| formula | symmetry | system | method | volume [A^3/atom] | experiment |
|---|---|---|---|---|---|
| SrCaCo2O5 | Pmmm | -2.4% biaxial strain in the (001) plane | PBEsol | 11.2 | - |
| B1 zirconium mononitride | - | - | r2SCAN | 12.1 | volume = 11.99 Å³/atom (diffraction) |
| Ba5Ni4NO13 | Pm | - | PBE+U | 14.7 | - |
| fcc aluminium | - | - | PBEsol | 16.2 | volume = 16.60 Å³/atom (diffraction) |
| Hf2S2TeSe | P3m1 | - | PBE+D3(BJ) | 24.0 | - |
| VTaO4 | P-4m2 | - | PET-OMat-S (machine-learned potential) | 10.3 | - |
| ScTe (scandium monotelluride) | P63/mmc | - | PET-OMAD-S (machine-learned potential) | 24.3 | volume = 24.71 Å³/atom (293 K, diffraction) |
| scheelite RbO4I | - | - | PBE | 20.6 | volume = 19.04 Å³/atom (diffraction) |
| BaCaSb4 | Pm | -0.8% biaxial strain in the (001) plane | PBE | 32.5 | - |
| In2TeS | Fmmm | - | r2SCAN | 30.2 | - |
| 4H-zinc(II) sulfide | - | - | Stillinger-Weber (force field) | 19.7 | volume = 19.81 Å³/atom (4-layer polytype, diffraction) |
| CrMoN2 | P-3m1 | +2.25% uniaxial strain along [1-100] | PET-OMat-S (machine-learned potential) | 9.4 | - |
| YB3O6 (yttrium metaborate) | Ibam | +2.4% biaxial strain in the (100) plane | r2SCAN | 10.1 | - |
| MoCoCuAl6 | I4mm | - | LDA | 15.7 | - |
| PdNiAuZn | F-43m | - | PBE | 14.3 | - |
| Cs2CuPBr6 | P4/mmm | - | PBEsol | 28.4 | - |